DFT results

Calculations on the neutral Y self-interstitial in trigonal YIrBi (P31m) (calculated in a cell of 27 atoms) with DFT-PBEsol yield a density of electronic states g(E) within roughly 0.4 eV on either side of the Fermi level of 0.449 states/eV per atom.
With PET-OMat-S (machine-learned potential), we obtain for δ-Al3Ni2 an atomic volume of 13.8 Å3/atom.
With DFT-PBEsol, we obtain for cubic MoCoSi (110) (F-43m) (5.8 Å thin film) a net magnetic moment μ of 0.00 μB/atom.
Calculations on tetragonal SrMgPd2Ga (I-4m2) with DFT-HSE06 yield a density of electronic states g(E) within roughly 0.2 eV on either side of the Fermi level of 0.391 states/eV per atom.
Calculations on Zn substituting for Ga (site 2 of 3) in orthorhombic MgAg2Ga5 (Pbam) (1 of 20 replaced) with HSE12 yield a density of electronic states g(E) within roughly 0.4 eV on either side of the Fermi level of 0.256 states/eV per atom.
With HSEsol+SOC, we obtain for tetragonal BaInP (100) (P4/nmm) (11.3 Å thin film) a theoretical VBM–CBM gap of 0.00 eV.
With BEEF-vdW, we obtain for the neutral Te vacancy in a sheet of Ti2SiAsTe2 (calculated in a cell of 24 atoms) a density of electronic states g(E) within roughly 0.4 eV on either side of the Fermi level of 0.501 states/eV per atom.
With AM05, we obtain for tetragonal Cu2InGaS4 (I-42m) a theoretical maximum gap around the Fermi energy of 0.276 eV and a theoretical E_LUMO − E_HOMO of 0.276 eV.
Calculations on tetragonal ordered MgS0.5Te0.5 (I-42d) with DFT-HSE06 yield an elastic tensor component C44 of 25.15 GPa, a polycrystalline Poisson's ratio ν (Hill average) of 0.344, an aggregate compressional wave velocity V_P of 4.760 km/s, a v_t (polycrystal) of 2.324 km/s and a Θ_D (elastic) of 257.3 K.
With DFT-r2SCAN, we obtain for tetragonal Mn3Au4 (110) (I4/mmm) (9.3 Å thin film) (remark: not the ground state) an E_vac − E_F of 4.50 eV.
Calculations on TlLaInCuCl6 (R3) with WC yield a theoretical VBM–CBM gap of 1.64 eV.
With MS2, we obtain for orthorhombic ordered PbSe0.5Te0.5 (110) (Pmn2_1) (12.6 Å thin film) (remark: doubtful: the cells may differ in a second way, such as a distortion that only some of them made, so their differences needn't come from the stated change) a theoretical direct band gap of 0.832 eV. Measurements on bulk PbSe0.5Te0.5 (alloy, Fm-3m) find a band gap of 0.3 eV (300 K, optical gap).
With DFT-r2SCAN, we obtain for Sc substituting for In in rhombohedral InGaZnO4 (R3m) (1 of 4 replaced) a theoretical maximum gap around the Fermi energy of 2.043 eV and a theoretical E_LUMO − E_HOMO of 2.043 eV. As measured, undoped InGaZnO4 (R-3m) has a band gap of 3.5 eV (single crystal).
Calculations on Fe substituting for Pb (site 2 of 2) in rhombohedral PtNiPb2O6 (R3) (1 of 6 replaced) with DFT-r2SCAN (remark: not the ground state) yield a lattice parameter a of 5.516 angstrom, a lattice parameter c of 13.70 angstrom, a ⟨d⟩ from the doped site to its 6 NNs of 2.099 angstrom and a volume change per atom of -3.354 %.
Calculations on a neutral Se vacancy (next to 2 Ca and 4 La) in Ca4LaSe5 (I4/mmm) (30-atom cell, from the pure elements) with DFT-r2SCAN yield an E_f of 5.26 eV.
Calculations on the (100) surface of UCoP2 (P4/nmm) (3.6 Å film) with DFT-r2SCAN (remark: doubtful) yield an E_vac − E_F of 4.48 eV.